formula & space group & case & theory & result & measured \\
\hline
ZnCd2S2Se & P3m1 & - & PBE+D3(BJ) & volume 24 A^3/atom & - \\
GaIn3Se3S & P3m1 & under biaxial strain of -1.6% in the (0001) plane & PET-OMat-S+D3(BJ) (machine-learned potential) & volume 27 A^3/atom & - \\
cupric chloride & P-3m1 & - & PBE+D3(BJ) & density of states N(E) averaged over approximately EF ± 0.2 eV 1.172 states/eV per atom; average vF 1.306 10⁵ m/s; DOS spin polarization near EF -98.28 %; maximum spin magnetic moment on a single atom 0.512 μ_B; energy relative to the P4/mmm phase -188.9 meV/atom & CuCl2 (monoclinic layered, C2/m): ordered moment = 0.5 μB (for Cu, 2 K, neutron powder diffraction) \\
MoWS2Se2 & - & 2D form & PW91 & me* 0.44 mₑ & - \\